{"compound": "DyCo4B4", "space_group": "P42/nmc, tetragonal", "method": "PBE", "enthalpy of formation [eV per atom]": -0.51}
{"compound": "VMoSe5", "space_group": "Pm, monoclinic", "system": "pressure: 2.5 GPa", "method": "PET-OMat-S (machine-learned potential)", "remark": "doubtful: the cells may differ in a second way, such as a distortion that only some of them made, so their differences needn't come from the stated change", "volume [Å^3/atom]": 22.3}
{"compound": "TaNbCo6", "space_group": "P-6m2, hexagonal", "system": "+2.4% strain applied along the [0001] axis", "method": "PBE", "N(E) within ~0.2 eV of EF [states/eV per atom]": 0.926}
{"compound": "Ga3AlO6", "space_group": "Cm, monoclinic", "system": "+2% strain applied along the [010] axis", "method": "revPBE+D3(BJ)", "theoretical smallest valence-to-conduction band gap at the same k-point [eV]": 2.755, "experiment": "Al0.5Ga1.5O3 (alloy, monoclinic beta, C2/m): band gap = 5.15 eV (film, XPS energy loss onset)"}
{"compound": "normal spinel Mg2TiO4", "method": "PBEsol", "theoretical smallest valence-to-conduction band gap at the same k-point [eV]": 4.499}
{"compound": "BN", "space_group": "P-6m2, hexagonal", "method": "rev-vdW-DF2", "G_Hill [GPa]": 96.27, "Young's modulus (Voigt–Reuss–Hill average) [GPa]": 234.9, "elastic modulus C11 [GPa]": 889.2, "elastic modulus C12 [GPa]": 201.3, "elastic modulus C13 [GPa]": -0.52, "experiment": "BN (cubic, F-43m): shear modulus = 409 GPa; BN (hexagonal, P63/mmc): Young's modulus = 84 GPa (ceramic)"}
{"compound": "Ba3ZrTi2O9", "space_group": "Cmm2, orthorhombic", "system": "pressure: 5 GPa", "method": "PBEsol", "volume [Å^3/atom]": 13.1}
{"compound": "Zr3Si3N8", "space_group": "R3, rhombohedral", "system": "biaxially strained by -1.5% in the (0001) plane", "method": "LDA", "orientationally averaged effective hole mass (harmonic average) [mₑ]": 1.407}
{"compound": "Tl3RuF6", "space_group": "Fm-3m", "method": "PBE", "volume [Å^3/atom]": 19.9}
{"compound": "Na2Hg2CS", "space_group": "P-6m2, hexagonal", "method": "MACE-MPA-0 (machine-learned potential)", "remark": "doubtful: it relaxed to a cell whose proportions differ from the given one's by over 8%", "elastic modulus C11 [GPa]": 55.39, "elastic modulus C12 [GPa]": 68.20, "elastic modulus C13 [GPa]": 25.69, "elastic modulus C33 [GPa]": 22.34, "elastic modulus C44 [GPa]": 14.47}
{"compound": "PbGeSi2O8", "space_group": "P3m1, trigonal", "method": "PBEsol", "volume [Å^3/atom]": 20.9}
{"compound": "TaVS2Se2", "system": "sheet, in the TaNbS2Se2 lattice", "method": "WC", "total magnetic moment per atom [μB/atom]": 0.24}
{"compound": "Ga3Al5As8", "space_group": "P3m1, trigonal", "system": "P3m1 site ordering, fraction of unlike pairs = 38%", "method": "MACE-MPA-0+D3(BJ) (machine-learned potential)", "enthalpy of formation [eV per atom]": -0.38}
{"compound": "Mn2ZrO4", "space_group": "P4322, tetragonal", "method": "PBE+U", "highest spin magnetic moment among all atomic sites [Bohr magnetons]": 4.580}
{"compound": "Sb2Se2Te", "system": "sheet, +0.8% in-plane biaxial strain", "method": "PBE+D3(BJ)", "electron band mass [mₑ]": 0.12}
{"compound": "Mg2AgCd", "space_group": "Fm-3m", "method": "PET-MAD-S 1.6 (machine-learned potential)", "remark": "without LO-TO splitting", "maximum zone-center phonon frequency (no LO-TO splitting) [cm^-1]": 225}
{"compound": "Y2AlGaN4", "space_group": "R3m", "method": "PBEsol", "theoretical smallest valence-to-conduction band gap at the same k-point [eV]": 1.073}
{"compound": "In2AlP2As", "space_group": "I-4m2, tetragonal", "system": "in the In2GaP2As lattice", "method": "MACE-MPA-0 (machine-learned potential)", "K0 [GPa]": 69}
{"compound": "La4O4SSe", "space_group": "P2/m", "system": "+3.6% biaxial strain in the (001) plane, other dimensions held", "method": "LDA", "theoretical smallest valence-to-conduction band gap at the same k-point [eV]": 2.332}
{"compound": "B4PAsSb2", "space_group": "Cm, monoclinic", "method": "PET-OMAD-S (machine-learned potential)", "K0 [GPa]": 122}
{"compound": "TaIrV", "space_group": "Pnma", "method": "PET-OMat-S (machine-learned potential)", "lowest zone-center optical phonon frequency (negative if imaginary) [cm^-1]": 50.81}
{"compound": "YGa5N6", "space_group": "P2/m, monoclinic", "method": "PET-OMAD-S (machine-learned potential)", "G_Hill [GPa]": 100.0, "Young's modulus (Voigt–Reuss–Hill average) [GPa]": 255.6, "VRH Poisson's ratio": 0.278, "polycrystalline longitudinal sound velocity [km s⁻¹]": 6.801, "transverse sound velocity vt of the polycrystalline aggregate [km s⁻¹]": 3.774, "θD^el [K]": 575.7}
{"compound": "Sn2WSiO8", "space_group": "R3m, rhombohedral", "method": "r²SCAN", "orientationally averaged effective hole mass (harmonic average) [mₑ]": 3.270}
{"compound": "RbNaO8I2", "space_group": "R-3m, rhombohedral", "method": "SevenNet-l3i5+D3(BJ) (machine-learned potential)", "volume [Å^3/atom]": 17.5}